Simulation summary

We ran HSE06@PBE on SnGeO4 [Cc, #9] and found that its calculated bandgap energy is 4.31 eV. When B2 cobalt aluminide [Pm-3m, #221] is calculated with r2SCAN+rVV10, the electronic density of states near the Fermi level (within about 0.2 eV) is 0.341 states/eV per atom, the mean Fermi velocity ⟨vF⟩ is 2.997 10⁵ m/s, the G_VRH is 136.5 GPa, the aggregate Young's modulus Y (VRH) is 334.6 GPa, the elastic tensor component C11 is 338.4 GPa and the elastic tensor component C12 is 135.1 GPa. Measurements on it find a Young's modulus of 300 GPa. We ran MACE-MPA-0 (machine-learned potential) on SrSiSb2 [P3m1] (remark: doubtful: it relaxed to a cell whose proportions differ from the given one's by over 8%) and found that its enthalpy of formation is -0.01 eV atom⁻¹. We ran DFT-PBEsol on V3Mn3Pb2 [Pm, #6] (on the lattice of V3Mn3Sn2) and found that its avg. NN distance rNN is 2.374 Å and its average distance from the Pb site to its 12 nearest neighbors is 2.784 Å. When InAuO [Cmme] (-2.25% biaxial strain in the (001) plane) is calculated with MACE-MPA-0 (machine-learned potential), the V/N is 21.5 Å3/atom. We ran DFT-r2SCAN on VTiSi [F-43m, #216] (remark: doubtful) and found that its enthalpy of formation is 0.26 eV atom⁻¹. When BaCd2P2 [P-3m1, #164] is calculated with DFT-r2SCAN, the frequency of the lowest Γ-point optical mode (negative values denote imaginary frequencies) is 69.23 cm⁻¹. We ran DFT-PBE on Ba3ZrTi2O9 [Cmmm, #65] (+1.6% uniaxial strain along [100], other dimensions held) and found that its calculated bandgap energy is 1.91 eV. We ran HSE06@PBE on Mo4SSe7 [P3m1, #156] (+1.6% biaxial strain in the (0001) plane, other dimensions held) and found that its calculated minimum direct band gap is 1.403 eV. We ran SCAN on PbLaTi2O6 [R32, #155] (on the lattice of PbLaFe2O6) and found that its electronic density of states near the Fermi level (within about 0.2 eV) is 0.257 states/eV per atom. When TaVMoC2 [R3m, #160] is calculated with PW91, the electronic density of states near the Fermi level (within about 0.2 eV) is 0.652 states/eV per atom. When La2YAl3O9 [P-3m1, #164] (+1.6% uniaxial strain along [11-20]) is calculated with DFT-r2SCAN, the me* is 0.53 m₀. When Co2Ni2SiGe [P3m1, #156] is calculated with PET-OMat-S (machine-learned potential), the V/N is 11.2 Å3/atom. We ran DFT-PBE on MnFeGe2 [P6/mmm] (-0.5% biaxial strain in the (0001) plane) and found that its total magnetic moment per atom is 0.72 μB per atom. We ran SCAN on a two-dimensional crystal of cadmium iodide (CdI2) and found that its conduction band minimum below the vacuum level is 3.80 eV. We ran DFT-r2SCAN on K4PbO4 [P-1, #2] (at 1.5 GPa) and found that its largest O–ligand distance in the first coordination shell is 2.087 Å and its volume change is -3.914 %. When CuIn2O4 [Fd-3m, #227] is calculated with rVV10, the enthalpy of formation is -1.28 eV atom⁻¹. We ran DFT (LDA) on WCo7 [P4/mmm, #123] and found that its electronic density of states near the Fermi level (within about 0.2 eV) is 1.142 states/eV per atom, its spin polarisation of the electronic states near the Fermi level is -35.31 % and its maximum spin magnetic moment on a single atom is 1.715 Bohr magnetons. We ran DFT-r2SCAN on SnSi7 [Amm2, #38] and found that its frequency of the lowest Γ-point optical mode (negative values denote imaginary frequencies) is 69.53 cm⁻¹. When Co2Au [P63/mmc, #194] (at 6 GPa) is calculated with DFT-r2SCAN, the unit-cell edge length a is 4.225 Å, the lattice constant c is 5.124 Å, the ρ is 13.20 g/cm^3, the avg. NN distance rNN is 2.480 Å and the average distance from the Au site to its 11 nearest neighbors is 2.634 Å. When CrAlB3 [Cm, #8] (-2% biaxial strain in the (001) plane) is calculated with MACE-MPA-0 (machine-learned potential), the V/N is 8.7 Å3/atom. When ZrTiSi2 [Pmn21, #31] (-3% uniaxial strain along [010]) is calculated with DFT-PBEsol (remark: doubtful: the average over energy may be far from the value at the Fermi level itself, and can even change the other way), the electronic density of states near the Fermi level (within about 0.2 eV) is 0.285 states/eV per atom. When Zr2Mo2C3Si [P63mc, #186] (-0.75% uniaxial strain along [1-100]) is calculated with PET-MAD-S 1.6 (machine-learned potential), the energy difference ΔE with respect to the unstrained lattice is 0.536 meV per atom and the stress along the uniaxial loading direction (positive for tension) is -1.808 GPa. When tetragonal stannous fluoride (+2% biaxial strain in the (001) plane, other dimensions held) is calculated with LAK, the energy difference ΔE with respect to the unstrained lattice is 1.344 meV per atom and the mean biaxial stress (tension positive) is 1.023 GPa. We ran DFT-PBEsol on B2 iron monoaluminide (-2% uniaxial strain along [001]) and found that its ρ is 6.004 g/cm^3, its avg. NN distance rNN is 2.460 Å, its shortest Al nearest-neighbour distance is 2.460 Å, its largest Al–ligand distance in the first coordination shell is 2.460 Å and its mean transverse normal strain is 0.699 %. In experiments on unstrained FeAl (Pm-3m), the density is 5.56 g/cm³. When Nb3CrC2 [Cm, #8] is calculated with DFT-PBE, the electronic density of states near the Fermi level (within about 0.2 eV) is 0.607 states/eV per atom. We ran WC on a two-dimensional crystal of gallium telluride (GaTe) (+6% biaxial strain in its plane) (remark: without LO-TO splitting) and found that its highest optical phonon frequency at Γ is 268 cm⁻¹. When a sheet of Ta4MoS10 (+3.2% biaxial strain in its plane) is calculated with DFT-PBE, the avg. NN distance rNN is 2.484 Å, the thickness between the outermost atoms is 3.099 Å, the shortest S nearest-neighbour distance is 2.451 Å and the largest S–ligand distance in the first coordination shell is 2.531 Å. When fcc rhodium is calculated with DFT (LDA), the V/N is 13.3 Å3/atom. Measurements on it find a volume of 13.75 Å³/atom (diffraction). We ran MACE-MPA-0 (machine-learned potential) on Zr2Ir3Pt3B2 [P4mm, #99] (remark: doubtful: it relaxed to a cell whose proportions differ from the given one's by over 8%) and found that its enthalpy of formation is -0.59 eV atom⁻¹. We ran PW91 on chromium disilicide (CrSi2) [Fm-3m, #225] and found that its V/N is 15.7 Å3/atom. When CrSi2 (P6422) is measured, the volume is 12.02 Å³/atom (diffraction). We ran DFT-PBEsol on GaAlNSb [Pmm2] and found that its frequency of the lowest Γ-point optical mode (negative values denote imaginary frequencies) is 100.4 cm⁻¹.